[DFT (LDA)] Y₂ScZn₆Al₆ (Fmmm), uniaxial [001] strain of -2.4%: density of states within about 0.4 eV of the Fermi level = 0.280 states/eV per atom
[MS-B86bl] Ta₄AuHgC₂ (P6̄m2): formation energy = -0.43 eV/atom
[DSH] BiNbO4 (P2/c): theoretical smallest direct gap = 3.818 eV [measured: BiNbO4 (P-1): band gap 3.36 eV (powder, diffuse reflectance)]
[rVV10] NbMo₂Se₂Te₄ (P3m1): density of states within about 0.2 eV of the Fermi level = 0.572 states/eV per atom